Calculated properties

HfAlCSi (R3m)
functional: PET-OMat-S (machine-learned potential)
mean atomic volume: 14.5 Å^3/atom

Ge5SSeTe3 (Cm), +2% uniaxial strain along [010]
functional: PBE
mean atomic volume: 25.9 Å^3/atom

Sb2Te3 (No. 62), (100) in-plane biaxial strain of +1%
functional: PET-OMat-S+D3(BJ) (machine-learned potential)
mean atomic volume: 32.1 Å^3/atom
experiment: unstrained Sb2Te3 (R-3m): volume = 31.97 Å³/atom (302 K, diffraction)

BiAuAsBr (No. 160)
functional: PBE+D3(BJ)
mean atomic volume: 27.0 Å^3/atom

In4Ag6AuCo (No. 8)
functional: PET-OMat-S (machine-learned potential)
mean atomic volume: 18.8 Å^3/atom

TlSe (P63/mmc)
functional: r2SCAN
mean atomic volume: 33.3 Å^3/atom
experiment: TlSe (I4/mcm): volume = 28.02 Å³/atom (diffraction)

CdHgSSe (P3m1), -2% biaxial strain in the (0001) plane
functional: PBEsol
mean atomic volume: 26.3 Å^3/atom

Cu2AgPt (No. 25)
functional: PET-OMat-S (machine-learned potential)
mean atomic volume: 14.5 Å^3/atom

AlGa2NAs2 (No. 119)
functional: PBEsol
mean atomic volume: 18.4 Å^3/atom

PbSi5N8 (R-3m), +1.5% biaxial strain in the (0001) plane
functional: PBE
mean atomic volume: 9.9 Å^3/atom

IrW (No. 129)
functional: LDA
mean atomic volume: 14.7 Å^3/atom
experiment: IrW (Pmma): volume = 14.78 Å³/atom (diffraction)

Pb2SSe (R-3m)
functional: PBE
mean atomic volume: 28.7 Å^3/atom

ZrTi7N4 (Amm2), -2% uniaxial strain along [001]
functional: PET-MAD-S 1.6 (machine-learned potential)
mean atomic volume: 12.6 Å^3/atom

Al3Ga2BN6 (No. 156)
functional: r2SCAN
mean atomic volume: 10.0 Å^3/atom

W2GaCuO8 (No. 3)
functional: CHGNet 0.3.0 (machine-learned potential)
mean atomic volume: 11.3 Å^3/atom

ordered W0.5Mo0.5Co3 (No. 187), (11-20) in-plane biaxial strain of +0.8%
functional: PBE
mean atomic volume: 11.6 Å^3/atom

Mg3GeO4 (No. 8)
functional: rVV10
mean atomic volume: 11.2 Å^3/atom

CrCaF4 (No. 140), non-spin-polarized
functional: PBEsol
mean atomic volume: 12.5 Å^3/atom

ZnSnO2 (No. 99)
functional: PBE+D3(BJ)
mean atomic volume: 16.8 Å^3/atom

VNb4N5 (No. 87)
functional: PBEsol
mean atomic volume: 10.2 Å^3/atom

AlScYN3 (No. 44), uniaxially strained by +3.6% along [001]
functional: LDA
mean atomic volume: 11.4 Å^3/atom

tetradymite-type Sb2SeTe2 (R-3m)
functional: PBE+D3(BJ)
mean atomic volume: 29.7 Å^3/atom
experiment: volume = 30.32 Å³/atom (302 K, diffraction)

Al4Cu3Ni5 (No. 156), under 15 GPa pressure
functional: PBEsol
mean atomic volume: 10.7 Å^3/atom

MgAg7 (No. 187)
functional: PBE
mean atomic volume: 18.0 Å^3/atom

AlBiLa2O6 (No. 123)
functional: PBE
mean atomic volume: 14.4 Å^3/atom

L12 TiCo3 (Pm-3m), at 16 GPa
functional: PBEsol
mean atomic volume: 10.4 Å^3/atom
experiment: TiCo3 (Pm-3m) at ambient pressure: volume = 11.80 Å³/atom (diffraction)

ordered Cs0.5Rb0.5Cl0.75Br0.25 (No. 99), (100) in-plane biaxial strain of +1.6%
functional: PET-MAD-S 1.6 (machine-learned potential)
mean atomic volume: 34.9 Å^3/atom

ordered Cd0.25Zn0.75S (No. 156), (10-10) in-plane biaxial strain of +0.75%
functional: PET-MAD-S 1.6+D3(BJ) (machine-learned potential)
mean atomic volume: 20.8 Å^3/atom

ordered Hg0.125Zn0.875Te (No. 6), (010) in-plane biaxial strain of +1.5%
functional: PET-OMat-S+D3(BJ) (machine-learned potential)
mean atomic volume: 29.5 Å^3/atom

Co6WTi (No. 123), (001) in-plane biaxial strain of +1.5%
functional: EAM (force field)
mean atomic volume: 12.5 Å^3/atom

wurtzite MgO (No. 186), (11-20) in-plane biaxial strain of +2%
functional: rigid-ion Morse (force field)
mean atomic volume: 12.3 Å^3/atom
experiment: unstrained MgO (Fm-3m): volume = 9.33 Å³/atom (298 K, diffraction)

Pb3Ge2Te5 (R-3m)
functional: PET-OMat-S (machine-learned potential)
mean atomic volume: 31.9 Å^3/atom